DFT results

Q: What does HSE06 give for MnZrMg2N4 (space group P2/m) (lattice parameters set to Mg2ZrTiN4 values)?
A: The calculated band gap Eg is 0.6 eV.

Q: What does TPSSh give for beta-TeO3?
A: The calculated band gap Eg is 2.5 eV.
Measurements on it find a band gap of 3.1 eV (reanalysis of a published diffuse reflectance spectrum).

Q: What does r²SCAN give for MgFeIr (space group Imma) (spins parallel)?
A: The calculated band gap Eg is 0.0 eV.

Q: What does r²SCAN give for ordered In0.75Ga0.25P0.25As0.75 (space group P3m1) (+1.5% biaxial (0001) strain at constant perpendicular cell length) (remark: doubtful: the gap is so narrow that the bands may be crossed or inverted)?
A: The calculated band gap Eg is 0.1 eV.

Task: estimate the HSE06 result for V3HfO6 (space group R-3) (remark: doubtful: a missing or small moment may come from starting with too little spin, or none).
Answer: calculated band gap Eg 2.2 eV

Q: What does HSE06 give for ordered Sc4Al0.5In0.5BiN2 (space group Imm2) (+2% biaxial strain parallel to (001))?
A: The calculated band gap Eg is 0.0 eV.

Q: What does HSEsol give for Al5Ir6Si (space group Cmmm) (lattice parameters set to Co6Al5Si values)?
A: The calculated band gap Eg is 0.0 eV.

Task: estimate the r2SCAN+D4 result for C4I2F6Te (space group C2/c).
Answer: calculated band gap Eg 2.5 eV

Q: What does LDA give for BaPbZr2O6 (space group Amm2) (on the lattice of BaPbTi2O6)?
A: The calculated band gap Eg is 3.2 eV.

Q: What does HSE06 give for AgCuHgSnTe4 (space group I-4) (+3% uniaxial strain along [100])?
A: The calculated band gap Eg is 0.2 eV.

Task: estimate the HSE06+D3 result for C4H3FeO4P (space group Cc).
Answer: calculated band gap Eg 4.8 eV

Q: What does BEEF-vdW give for AuPt3Hf4 (space group Pm)?
A: The calculated band gap Eg is 0.0 eV.